First-principles data

formula & space group & method & cell volume per atom [A^3/atom] & experimental value \\
\hline
perovskite GdScO3 & - & r2SCAN & 12.6 & volume 12.47 Å³/atom (diffraction) \\
β-LiAl & Fd-3m & HSEsol & 15.7 & - \\
cubic Laves phase ScAl2 & - & PBE & 18.2 & - \\
rocksalt EuSe & Fm-3m, No. 225 & revPBE & 29.6 & volume 29.66 Å³/atom (diffraction) \\
barium strontium titanium oxide (Ba3Sr2Ti5O15) & C2/m, No. 12 & optB88-vdW & 12.6 & - \\
rubidium terbium selenide (RbTbSe2) & R-3m, No. 166 & PBE+D3 & 30.1 & volume 30.37 Å³/atom (153 K, diffraction) \\
Dy2O3 & Ia-3 & optB86b-vdW & 14.9 & volume 15.01 Å³/atom (diffraction) \\
La-Ti-Al compound LaTi2Al20 & Fd-3m, No. 227 & vdW-DF3-opt2 & 17.3 & volume 17.52 Å³/atom (298 K, diffraction) \\
Tl2TeI6 & P21/c, No. 14 & r2SCAN-L & 42.5 & volume 40.12 Å³/atom (diffraction) \\
europium cadmium phosphide (EuCd2P2) & P-3m1, No. 164 & B3LYP & 24.8 & - \\
iron chromium oxide (FeCr2O4) & Fd-3m, No. 227 & PBEsol & 10.1 & volume 10.50 Å³/atom (diffraction) \\
CsCl-type YCu & - & PBE & 21.1 & - \\
Ti2AlC MAX phase & P63/mmc, No. 194 & PBE & 14.0 & - \\
MgZn2-type ScFe2 & - & rVV10 & 14.0 & ScFe2 (Fd-3m): volume 14.53 Å³/atom (diffraction) \\
zincblende AlSb & - & r2SCAN & 29.5 & volume 28.86 Å³/atom (diffraction) \\
LiOH & P4/nmm, No. 129 & PBE+D3 & 8.4 & volume 9.08 Å³/atom (diffraction) \\